Calculated properties

Within WC, TaNbC$_{2}$ (P4/mmm, tetragonal) is found to have an energy of formation of -0.66 eV per atom.
Within DFT (PBEsol), BAl$_{2}$AsSb$_{2}$ (I$\bar{4}$m2, tetragonal) (remark: without LO-TO splitting) is found to have a top optical phonon of 520 cm⁻¹.
Lu (P63/mmc) (at 8 GPa) was studied in DFT (r2SCAN), where its resistivity times mean free path, ρλ (along c) equals 5.399 10⁻¹⁶ Ω m².
CrB-type calcium monosilicide was studied in PBE+D3(BJ), where its volume equals 22.7 Å³ per atom. As measured, CaSi (Cmcm) has a volume of 24.22 Å³/atom (diffraction).
Within revPBE, LiPt$_{5}$ (P6/mmm, hexagonal) is found to have an energy of formation of -0.13 eV per atom.
Within PBE0, zinc-blende HgSe (F-43m) is found to have a theoretical band gap of 0.00 eV. Measurements on it find a band gap of 0.0 eV (zero-gap material).
half-Heusler titanium nickel stannide was studied in PW91, where its theoretical band gap equals 0.50 eV.
Within DFT (PBEsol), alpha-titanium (3 GPa) is found to have a resistivity times mean free path, ρλ (along c) of 9.497 10⁻¹⁶ Ω m².
Ag (Fm-3m) (at 15 GPa) was studied in PBE+D3(BJ), where its density of states within about 0.2 eV of the Fermi level equals 0.246 states/eV per atom, its mean Fermi velocity equals 14.71 10⁵ m/s, its Drude plasma energy (mean over directions) equals 9.604 eV and its resistivity times mean free path, ρλ (mean over directions) equals 7.923 10⁻¹⁶ Ω m². In experiments on Ag (Fm-3m) at ambient pressure, the plasma energy is 9.1 eV (Drude, interband term separate).
BeZnS2 (P-4m2) was studied in DFT (r2SCAN), where its theoretical band gap equals 3.53 eV.
Li (Im-3m) (at 2 GPa) was studied in DFT (r2SCAN), where its volume equals 18.7 Å³ per atom. In experiments on Li (Im-3m) at ambient pressure, the volume is 21.61 Å³/atom (293 K, diffraction).
Within DFT (PBEsol), ScInN$_{2}$ (I$\bar{4}$2d, tetragonal) is found to have a mean electron mass of 0.45 electron masses.
WC-type tantalum monoarsenide was studied in DFT (PBEsol) (remark: doubtful), where its Drude plasma energy (in the basal plane) equals 1.574 eV.
high-pressure rhombohedral KO$_{3}$Cl was studied in GW (G₀W₀@PBE), where its theoretical band gap equals 8.58 eV. Experimentally, KO3Cl (P21/m) has a band gap of 8.0 eV (reflection and photoemission yield spectra).
ScAuGe (P6$_{3}$mc, hexagonal) was studied in revPBE (remark: doubtful), where its density of states within about 0.2 eV of the Fermi level equals 0.178 states/eV per atom.
Within DFT (LDA), W (Im-3m) (+2% biaxial strain in the (111) plane) is found to have a resistivity times mean free path, ρλ (in the basal plane) of 7.914 10⁻¹⁶ Ω m², a resistivity times mean free path, ρλ (along c) of 7.757 10⁻¹⁶ Ω m², an energy relative to the unstrained cell of 20.26 meV/atom and a mean in-plane stress, positive in tension of 10.64 GPa.